Simulation summary

Formula	Symmetry	System	Method	Volume [Å³/atom]	observed
Pb₂GeSiO₆	R3	-	r2SCAN+rVV10	14.6	-
Mg₂RhH₅	P4/nmm	-	DFT-r2SCAN	8.9	-
CsPO₃	P2₁/c	-	DFT-r2SCAN	18.7	-
Rb₂Mo₆Se₃S₃	P-6	-	r2SCAN+rVV10	22.9	-
CrNbN	P4/nmm	NSP calculation	DFT-r2SCAN	11.1	CrNbN (P4/nmm): volume 11.36 Å³/atom (diffraction)
Tl₂PtI₄	P4/mmm	-	DFT-r2SCAN	41.5	-
Y9Co2Zn8	Cmmm	-	DFT-r2SCAN	21.8	-
Li3CuF6	R3	-	DFT-r2SCAN	9.5	-
Cu₂Hg₂Se₂IBr	P2₁	-	HSE06+D3	25.8	-
CaBe₂As₂	P-3m1	-	DFT-PBE	17.8	-
Li₃ScBi₂	P-3m1	-	DFT-r2SCAN	21.1	-
RhGe	P63/mmc	-	DFT-r2SCAN	15.8	RhGe (Pnma): volume 15.01 Å³/atom (diffraction)
CaYAs	Pnma	-	DFT-PBE	26.8	-
RbTaTe₃	P6₃/mmc	-	r2SCAN+rVV10	34.1	-
CsCaBr₃	Cmcm	-	r2SCAN+rVV10	34.9	-
Li₂CuCl₄	C2/m	-	DFT-r2SCAN	19.2	-
LaAuCdAs₂	P3m1	-	r2SCAN+rVV10	24.1	-
LuNi₄As₂	P4₂/mnm	-	DFT-r2SCAN	13.5	-
ZrPt₂Zn	Fm-3m	-	DFT-r2SCAN	16.6	-
RaBa₂Cl₆	Immm	-	r2SCAN0	33.6	-
Rb₃BO₃	P6₃/m	-	DFT-PBE	27.7	-
LiAl₂B₂	R-3m	-	DFT-r2SCAN	11.9	-
Li4CuB4	P-3m1	-	DFT-PBE	11.3	-
WSeBr₄	P-1	-	r2SCAN+rVV10	29.9	-
LaMn₂SiC	Cmcm	-	DFT-r2SCAN	16.0	-
TiNb₃O₆	R-3	-	DFT-r2SCAN	13.1	-
Mg₂Ni₂In	P4/mbm	-	DFT-r2SCAN	16.4	-
scheelite-type NaReO₄	-	-	optB86b-vdW	13.9	-
goethite (FeO(OH))	Pnma	-	DFT-r2SCAN	8.7	volume 8.55 Å³/atom (298 K, diffraction)
CsTl₄F₅	R-3m	-	DFT-r2SCAN	22.6	-
NaLaS₂	R-3m	-	r2SCAN+rVV10	25.1	-
Sr₄Mn₄O₁₁	Amm2	-	r2SCAN+U	12.6	-